First-principles data

| formula | space group | system | functional | remark | result | experiment |
|---|---|---|---|---|---|---|
| WSnO5 | Pm | +2.4% [001] uniaxial strain | PET-OMat-S (machine-learned potential) | - | volume 14.5 Å³/atom | - |
| A15 GaNb3 | - | - | PBE | - | density of states within about 0.2 eV of the Fermi level 1.555 states/eV per atom | - |
| CdCaS2O8 | Amm2 | - | HSE06@PBE | - | theoretical band gap 5.52 eV | - |
| AlIn2As2Sb | Imm2 | +2% axial strain along [001] at fixed cross-section | TASK | - | theoretical smallest direct gap 1.037 eV | - |
| PtMo6Si | Pm-3 | - | PET-OMAD-S (machine-learned potential) | - | lowest optical phonon at the zone centre (negative if imaginary) 119.6 cm⁻¹ | - |
| In3Ga3PAs5 | Pmm2 | +1.5% uniaxial strain along [001] | PBEsol0 | - | theoretical smallest direct gap 1.446 eV | - |
| VRbCl3 | P63/mmc | - | r2SCAN | - | volume 26.4 Å³/atom | volume = 25.77 Å³/atom (diffraction) |
| Li9Ge4 | P63/mmc | +1.2% uniaxial strain along [0001] | PBE | - | density of states within about 0.4 eV of the Fermi level 0.209 states/eV per atom; energy relative to the unstrained cell 0.837 meV/atom; uniaxial stress, positive in tension 1.257 GPa | - |
| TaSn2ScO6 | Pmm2 | - | PBE | doubtful | hole mass (harmonic mean over directions) 0.516 m_e | - |
| CaMgF4 | Cmc21 | - | PBE | - | energy relative to the Pmn21 structure -74.82 meV/atom | - |
| TaHfN | Pmn21 | Pmn21 ordering, 42% unlike pairs | LDA | doubtful: it includes the strain energy of another functional's geometry | formation energy -1.40 eV/atom | - |
| Sn2Co3Mn3 | P4mm | - | PBEsol | not the ground state | lattice constant a 3.823 Å; lattice constant c 7.187 Å; density 9.153 g/cm³; mean distance to the nearest neighbour 2.580 Å | - |
| ordered InP0.6As0.4 | R3m | pressurized to 6 GPa | AM05 | - | volume 24.5 Å³/atom | - |
| PtTiSe2Te2 | P3m1 | +1.5% equibiaxial strain in (0001) | PBE+D3(BJ) | doubtful: the average over energy may be far from the value at the Fermi level itself, and can even change the other way | density of states within about 0.4 eV of the Fermi level 0.418 states/eV per atom | - |
| ordered GaTe0.25Se0.75 | P3m1 | - | PET-OMAD-S+D3(BJ) (machine-learned potential) | - | shear modulus (Hill average) 21.69 GPa; Young's modulus (Hill average) 54.67 GPa; energy relative to the P-3m1 order with 17% unlike pairs -0.018 meV/atom; Poisson's ratio (Hill average) 0.260 | - |
| Ge7C | R3 | - | PBEsol | doubtful: it includes the strain energy of another functional's geometry | formation energy 0.35 eV/atom | - |
| B2NSb | Cmm2 | - | optB88-vdW | - | density of states within about 0.2 eV of the Fermi level 0.175 states/eV per atom; mean Fermi velocity 4.358 10⁵ m/s | - |
| ZnGeSn2P4 | I-4 | - | PBE | - | formation energy 0.01 eV/atom | - |
| rocksalt CaSe | Fm-3m | - | MS2 | without LO-TO splitting | highest zone-center phonon frequency 174 cm-1 | highest zone-centre phonon = 168 cm⁻¹ (single crystal, infrared reflection) |
| WIr | P4/mmm | - | PBE | - | density of states within about 0.2 eV of the Fermi level 0.440 states/eV per atom; mean Fermi velocity 7.791 10⁵ m/s | - |
| rutile HfO2 | P42/mnm | +3% biaxial strain in the (001) plane | PET-OMat-S (machine-learned potential) | without LO-TO splitting | highest zone-center phonon frequency 721 cm-1 | unstrained HfO2 (P21/c): highest zone-centre phonon = 773 cm⁻¹ (Raman scattering) |
| PdTiZr2Si4 | Pm | +4.5% [001] uniaxial strain | r2SCAN | - | longest distance from Si to its first shell of neighbours 3.453 Å; mean transverse strain -1.296 % | - |
| Ti2MgP2Cl2 | Cm | - | PBEsol | - | density of states within about 0.2 eV of the Fermi level 0.729 states/eV per atom | - |
| InGaSe2 | P3m1 | +1.5% biaxial strain in the (0001) plane | HSE06@PBE | - | theoretical band gap 0.86 eV | - |
| TiSi2O6 | C222 | +1.2% biaxial strain in the (100) plane | PBE | - | theoretical band gap 4.14 eV | - |
| ordered Sc0.75Al0.25N | C2/m | - | HSE06 | - | theoretical band gap 1.36 eV | - |
| BaPb3 | R-3m | +1.5% shear strain between [0001] and [11-20] | PBE | - | density of states within about 0.4 eV of the Fermi level 0.538 states/eV per atom; energy relative to the unstrained cell 0.413 meV/atom; shear stress 0.253 GPa | - |
| Zr5MoN6 | P-6m2 | - | SCAN | doubtful: it includes the strain energy of another functional's geometry | formation energy -1.62 eV/atom | - |
| BaSr2Mn10O17 | R-3m | - | PBE+U | - | lattice constant a 5.908 Å; lattice constant c 38.84 Å | - |
| TiSiC2 | P3m1 | - | r2SCAN | - | formation energy -0.29 eV/atom | - |
| GeBiSbTe4 | C2/m | +2% equibiaxial strain in (001) | PET-OMat-S (machine-learned potential) | - | volume 31.7 Å³/atom | - |
| chalcopyrite-type SnZnP2 | - | - | revPBE+D3(BJ) | - | hole mass (harmonic mean over directions) 0.169 m_e; shear modulus (Hill average) 40.54 GPa; Young's modulus (Hill average) 103.0 GPa; elastic constant C11 110.9 GPa; elastic constant C12 57.11 GPa | - |